| compound | space group | case | functional | remark | result | experiment |
|---|---|---|---|---|---|---|
| AlMoO₄ | C2/m | - | HSE06 | - | cell volume per atom 10 Å³/atom | - |
| CaV4O9 | P4/n | - | r2SCAN+DMFT at 600 K with no U on the anions, paramagnetic, at long wavelengths | - | long-wavelength refractive index from DMFT 2.17 | - |
| La₂O₂Te | P-3m1 | - | r2SCAN | - | net spin moment 0.0 μB per atom | - |
| B2 AgCl | - | - | r2SCAN+rVV10 | - | cell volume per atom 19 Å³/atom | AgCl (Fm-3m): volume 21.33 Å³/atom (diffraction) |
| Ti₄Al₇B₂₄(0001) | P6mm | - | r2SCAN | - | surface formation energy 1.7 J/m² | - |
| V2Mo2O11 | Pmn21 | - | r2SCAN+U | - | net spin moment 0.0 μB per atom | - |
| Re3CoOs | P21/m | - | r2SCAN | - | density 19.60 g cm⁻³; cohesive energy 7.11 eV atom⁻¹; DOS(EF) 0.703 per eV per atom | - |
| Cu₂Te | Fm-3m | - | r2SCAN+D4 | - | theoretical Eg^dir 0.32 eV | - |
| LiC₅ | C2/m | - | r2SCAN | - | net spin moment 0.0 μB per atom | - |
| Li₆C₃Br₂ | I4/mmm | - | HSE06 | - | net spin moment 0.0 μB per atom | - |
| hexagonal Pd₂Si | - | - | PBEsol | - | cell volume per atom 14 Å³/atom | volume 13.94 Å³/atom (diffraction) |
| BiTa3Se6 | P63/mcm | - | HSE06 | - | formation enthalpy -0.8 eV atom⁻¹ | - |
| LuSbS3 | Pnma | temperature: 300 | Boltzmann equation in PET-MAD, on a structure that the potential relaxed and DFT didn't | - | isotropic average of the lattice thermal conductivity κl at room temperature from MLP-based BTE calculations 3.15 W/(m·K); phonon thermal conductivity in the direction of highest conductivity at room temperature from Boltzmann transport calculations with an ML potential 6.51 W/(m·K); lowest principal lattice thermal conductivity (LTC) at room temperature from a phonon BTE calculation with a machine learning potential (MLP) 1.23 W/(m·K); max/min LTC anisotropy at room temperature (MLIP-BTE) 5.31; Tr(κL)/3 of the isotope-pure crystal at room temperature from the phonon Boltzmann equation with an ML interatomic potential 3.16 W/(m·K); average phonon linewidth-to-frequency ratio at room temperature from the Boltzmann transport equation with a machine-learned interatomic potential 2.12 % | - |
| NaCd₂AlTe₄ | I-42m | gap: HSE06, wavelength: 248, period: 100, width: 30, height: 150 | r2SCAN with the gap of HSE06, with independent particles | - | film RI at 248 nm 2.72; 248 nm k value of the film 1.72 | - |
| ordered RbW₁.₅Mo₁.₅Te₁.₅Se₁.₅ | P-6 | - | r2SCAN+rVV10 | - | density 7.44 g cm⁻³; cohesive energy 4.92 eV atom⁻¹ | - |
| ScGe2 | Cmcm | (130) surface | r2SCAN | - | surface formation energy 1.1 J/m² | - |
| InBi₂ | P-3m1 | - | LDA | - | elastic shear modulus 17 GPa; elastic modulus 46 GPa | - |
| FeNi₂Pt | P4/mmm | - | r2SCAN | - | formation enthalpy -0.2 eV atom⁻¹ | - |
| ordered AgIn₀.₅Ga₀.₅Te₂ | I-4 | - | r2SCAN | - | formation enthalpy -0.4 eV atom⁻¹ | - |
| ordered K₀.₅Na₀.₅Au₂ | F-43m | - | r2SCAN | - | density 11.07 g cm⁻³; energy relative to competing phases 12 meV per atom; cohesive energy 2.94 eV atom⁻¹; DOS(EF) 0.26 per eV per atom | - |
| ZnBe₂Te₃ | P6₃mc | - | r2SCAN, without spin-orbit coupling, averaged at 300 K | - | average effective mass of holes 0.67 m0 | - |
| TaSiN₃ | C2/m | - | r2SCAN | - | net spin moment 0.0 μB per atom | - |
| TiBO3 | C2/c | - | r2SCAN+U | the magnetic order is undecided | maximum local magnetic moment 0.75 μ_B; μ0M 0.25 T; min(E_non-FM) − EFM 0.0 meV per magnetic atom | - |
| SnGe₂Te₃ | Cm | - | r2SCAN+rVV10 | - | aa component of the lattice thermal conductivity tensor at room temperature (BTE with r2SCAN force constants) 1.47 W/(m·K); component of the lattice thermal conductivity tensor along b at room temperature (DFT-r2SCAN, BTE) 2.49 W/(m·K); lattice thermal conductivity along the c axis at room temperature (BTE, r2SCAN) 2.29 W/(m·K); MFP below which phonons contribute 50% of κ_lat at room temperature (r²SCAN, BTE) 12.8 nm; average lattice thermal conductivity κL at room temperature without isotope scattering (Boltzmann transport equation, r2SCAN) 2.12 W/(m·K); 4-phonon to total scattering rate ratio for heat-carrying modes (phonon BTE, r2SCAN, 300 K) 14.0 % | - |